We ran HSE06 on manganese cobalt hafnium silicide (MnCoHfSi2) (I-4m2, no. 119) (remark: doubtful: it includes the strain energy of another functional's geometry) and found that its formation enthalpy is -0.2 eV per atom.

When ordered Hg0.4Cd0.6S (R3m, no. 160) is calculated with HSE06, the calculated band gap E_g is 1.2 eV.

When Ca2Co3Ag intermetallic (R-3m, no. 166) is calculated with PBEsol+DMFT, the largest persistent d-electron local moment in the paramagnet is 0.813 μB, the largest instantaneous d-shell magnetic moment is 1.539 μB and the quasiparticle mass enhancement factor m*/m_b is 2.882.

We ran r²SCAN+rVV10 on manganese tin tantalum oxide (MnSn2TaO8) (Immm, no. 71) and found that its average volume per atom is 12 Å³/atom.

We ran HSE06 on Pb3Sb2O8 (C2/m, no. 12) (biaxial ε_∥ = -1.5%, (001) plane) and found that its calculated band gap E_g is 3.1 eV.

When hafnium titanium chromium nitride (HfTi2Cr2N5) (R3m, no. 160) (ordered R3m structure with 10% unlike-atom pairs) is calculated with PBEsol+DMFT (remark: not the ground state), the largest persistent d-electron local moment in the paramagnet is 2.744 μB and the largest instantaneous d-shell magnetic moment is 2.999 μB.

When Mg2Pb3GeSn2Te8 (C2/m, no. 12) is calculated with HSE06, the ρ_calc is 6.716 g/cm3, the mean nearest-neighbour distance is 3.085 Å, the lattice parameter a is 15.33 Å, the b-axis length is 8.887 Å, the unit-cell parameter c is 8.874 Å and the conventional unit cell angle β is 125.1 deg.

We ran r2SCAN on beta-tridymite SiO2 (P63/mmc) (+3.6% shear strain between [1-100] and [0001]) and found that its CBM effective mass is 0.60 mₑ. When SiO2 (amorphous) is measured, the electron mass is 0.5 m_e (film, tunnelling effective mass, thermally grown thin oxide, Fowler-Nordheim tunnelling).

When titanium tin platinum sulfide (Ti2SnPtS8) (P3m1, no. 156) ((0001) in-plane biaxial strain of -2.4%, no out-of-plane cell relaxation) is calculated with r²SCAN+rVV10, the energy relative to the unstrained structure is 15.99 meV/atom and the half-trace of the in-plane stress tensor (compression negative) is -5.277 GPa.

We ran HSE12s on Li2CdSiTe4 (I-42m, no. 121) (remark: doubtful) and found that its orientationally averaged effective hole mass (harmonic average) is 0.944 mₑ.

When Ta2Co5NiAl4 intermetallic (I4/mmm, no. 139) is calculated with OFR2, the average volume per atom is 12 Å³/atom.

When Sr2CrTaO6 (P4/mbm) is calculated with PET-OMat-S (machine-learned potential) (remark: not the ground state), the average volume per atom is 13 Å³/atom.

We ran AM05 on zirconium germanide (Zr3Ge4) (Cmcm, no. 63) and found that its D(E) averaged from about 0.4 eV below to about 0.4 eV above E_F is 0.420 states/eV per atom.

We ran r2SCAN on gallium nitride (GaN) (R3m, no. 160) (using the AlN cell parameters) and found that its CBM effective mass is 0.21 mₑ. In the lab, unstrained GaN (P63mc) shows an electron mass of 0.22 m_e (300 K, experimental literature value).

When AuSnAs (C2) is calculated with PET-OMat-S (machine-learned potential), the formation enthalpy is -0.1 eV per atom.

When ordered Cd0.5Hg0.5Te0.75S0.25 (P1, no. 1) (under uniaxial strain of -3% in the [001] direction) is calculated with PET-OMAD-S (machine-learned potential), the energy relative to the unstrained structure is 1.694 meV/atom and the stress along the uniaxial loading direction (positive for tension) is -0.558 GPa.

We ran rVV10 on V3TeSe5 (Cm, no. 8) (using the Ta3TeSe5 cell parameters) and found that its calculated band gap E_g is 0.0 eV.

When CH4N2Se (P2_12_12, no. 18) (at 3 gigapascals) is calculated with DD-r²SCANH, the calculated band gap E_g is 4.4 eV.

When C10H8BF2N2 (P-1, no. 2) is calculated with PET-MAD-S 1.6+D3(BJ) (machine-learned potential) (remark: without LO-TO splitting), the highest optical phonon frequency at Γ is 3182 cm⁻¹.

We ran PBEsol on PbSi7C3Ge5 (R3m, no. 160) (at 12 gigapascals) and found that its D(E) averaged from about 0.4 eV below to about 0.4 eV above E_F is 0.148 states/eV per atom.

When ruthenium tetroxide (RuO4) (C2/c, no. 15) (biaxial ε_∥ = +1%, (001) plane) is calculated with r²SCAN+D3(BJ), the energy relative to the unstrained structure is -0.004 meV/atom and the half-trace of the in-plane stress tensor (compression negative) is 0.316 GPa.

When copper stannate (CuSnO3) (R-3, no. 148) is calculated with LDA+U, the D(E) averaged from about 0.2 eV below to about 0.2 eV above E_F is 0.536 states/eV per atom, the spin polarisation of the electronic states near the Fermi level is -100 % and the maximum site-projected spin moment is 0.596 μB.

When Ir4CuAl3 intermetallic (Pmmm, no. 47) is calculated with WC, the D(E) averaged from about 0.2 eV below to about 0.2 eV above E_F is 0.382 states/eV per atom.

We ran EAM (force field) on TaCo6Cu intermetallic (P4/mmm, no. 123) (under uniaxial strain of +2% in the [001] direction) and found that its average volume per atom is 12 Å³/atom.